DFT results

Measurements on SnO2 (P42/mnm) find a band gap of 3.6 eV (bulk). When SnO2 (P42/nmc) is calculated with DFT-PBE, the calculated direct gap Eg,dir is 1.080 eV.
We ran MS2 on rocksalt InSb (Fm-3m) and found that its density of states N(E) averaged over approximately EF ± 0.2 eV is 0.630 states/eV per atom and its avg. Fermi velocity vF is 9.929 10⁵ m/s.
We ran CHGNet 0.3.0 (machine-learned potential) on NiPtCo (Imm2) (-0.75% uniaxial strain along [100]) and found that its E(ε) − E(0) is 0.445 meV per atom and its uniaxial normal stress (compression negative) is -1.415 GPa.
When MnFe2Ni9 (P-3m1) is calculated with SevenNet-l3i5 (machine-learned potential), the lowest zone-centre optic mode frequency (negative when imaginary) is 101.9 cm^-1.
We ran DFT-PBE on AlGa2InSb2As2 (Cm) (at 0.5 GPa) and found that its lattice parameter a is 14.25 angstrom, its unit-cell parameter b is 4.299 angstrom, its c lattice constant is 7.426 angstrom, its density is 5.000 g/cm^3, its mean nearest-neighbour distance is 2.558 angstrom and its shortest Sb nearest-neighbour distance is 2.652 angstrom.
When L10 NiCu (P4/mmm) (+1% uniaxial strain along [110], other dimensions held) is calculated with DFT-PBEsol, the calculated VBM–CBM gap is 0.00 eV.
When Mn2AlB2 (Cmmm) is measured, the ordered moment is 0.71 μB (for Mn, 1.6 K, neutron powder diffraction). We ran revPBE on Mn2AlB2 MAB phase (Cmmm) and found that its density of states N(E) averaged over approximately EF ± 0.2 eV is 0.498 states/eV per atom, its spin polarization near the Fermi level is 35.74 % and its largest on-site spin moment is 0.426 μB.
We ran DFT-PBE on ZrHfS2Se2 (C2) (C2 order with 50% unlike pairs) (remark: doubtful: it includes the strain energy of another functional's geometry) and found that its E_rel (reference: C2 ordering, 67% unlike pairs) is -0.022 meV per atom.
We ran DFT-r2SCAN on TaLaSe4 (Cmc21) (at 1.5 GPa) and found that its largest Ta–ligand distance in the first coordination shell is 2.764 angstrom and its relative volume variation is -3.352 %.
When CdZn4MgO6 (C2) is calculated with PBE0@PBE, the calculated VBM–CBM gap is 3.15 eV.
When BN (P63/mmc) (-0.5% biaxial strain in the (0001) plane) is calculated with GLLB-SC, the electron band mass is 0.72 m₀.
When GeSiN2O (Cm) is calculated with DFT-PBEsol, the cell volume per atom is 12.8 Å^3/atom.
When Al3Ga4ScN8 (Pm) is calculated with DFT-r2SCAN, the electron band mass is 0.26 m₀.
In the lab, PtAl2 (Fm-3m) shows a band gap of 0 eV (a metal, no gap). When fluorite-type PtAl2 (Fm-3m) is calculated with PBEsol+SOC, the calculated VBM–CBM gap is 0.00 eV.
We ran DFT-r2SCAN on Au2Sr2SiGe (Pmm2) (remark: doubtful: it includes the strain energy of another functional's geometry) and found that its heat of formation is -0.72 eV atom⁻¹.
When Ga2In2P3As (R3m) (-3% uniaxial strain along [0001]) is calculated with DFT-r2SCAN, the average transverse strain is 0.706 %.